Calculations on BeCdSe2 (Cm) with PBEsol (remark: without LO-TO splitting) yield a maximum zone-center phonon frequency (no LO-TO splitting) of 501 cm^-1.

With HSE06, we obtain for Ti2ZrVGe2 (#115) a theoretical band gap Eg of 0.00 eV.

Calculations on ordered In0.5Al0.5P (#115) (+2% biaxial strain in the (001) plane) with PET-OMat-S+D3(BJ) (machine-learned potential) yield a direction-averaged lattice contribution to the thermal conductivity at 300 K of 34.63 W m⁻¹ K⁻¹, a basal-plane (⊥ c) lattice thermal conductivity at T = 300 K of 39.91 W m⁻¹ K⁻¹, a lattice thermal conductivity κL along c at 300 K of 24.08 W m⁻¹ K⁻¹ and an average lattice thermal conductivity of the isotopically pure crystal at 300 K of 34.72 W m⁻¹ K⁻¹.

With HSE06, we obtain for Cs2Li2SSe (#99) a theoretical band gap Eg of 3.42 eV.

With r2SCAN, we obtain for ZnCuSn2P3Sb (#1) a volume per atom of 23.7 A^3/atom.

With r2SCAN, we obtain for Sr2Mg2SiGe (#26) a lowest optical-branch frequency at the BZ center (negative for an imaginary mode) of 85.27 cm^-1.

Calculations on Ag2HgSiTe4 (#121) with HSE12 yield an effective mass of electrons of 0.10 m0.

Calculations on Ti2WGe2Si4 (C222) with BEEF-vdW yield a formation energy from the elements of -0.36 eV per atom.

Calculations on CaLaPd2As2 (#164) with PBEsol (remark: without LO-TO splitting) yield a maximum zone-center phonon frequency (no LO-TO splitting) of 230 cm^-1.

Calculations on Ta4Cr (R-3m) (on the lattice of V4Cr) with r2SCAN (remark: without LO-TO splitting) yield a maximum zone-center phonon frequency (no LO-TO splitting) of 344 cm^-1.

With r2SCAN+rVV10, we obtain for La2FeAlO6 (#87) (-1.5% biaxial strain in the (001) plane) (remark: not the ground state) a net magnetization of 0.50 μB/atom.

Calculations on copper tantalum sulfide (#215) with r2SCAN yield a mass density of 5.563 g/cm³, a mean nearest-neighbor separation of 2.294 angstrom, an a of 5.304 angstrom and an average nearest-neighbor distance at the 4-coordinate Ta site of 2.310 angstrom. As measured, Cu3TaS4 (P-43m) has a = 5.514 Å (powder).

With MACE-MPA-0+D3(BJ) (machine-learned potential), we obtain for Cd2HgZn3Te6 (#156) a lowest optical-branch frequency at the BZ center (negative for an imaginary mode) of 17.04 cm^-1.

Calculations on Nb2PtAl3 (#194) with OFR2 yield an electronic density of states near the Fermi level (within about 0.4 eV) of 0.417 states/eV per atom.

Calculations on BiInS3 (#36) with r2SCAN+D3(BJ) yield a theoretical band gap Eg of 1.90 eV. Experiment gives BiInS3 (Pnma) a band gap of 1.3 eV (film, 500 nm, optical absorption).

With HSE06, we obtain for Sc6Co4NiPd (#139) a net magnetization of 0.15 μB/atom.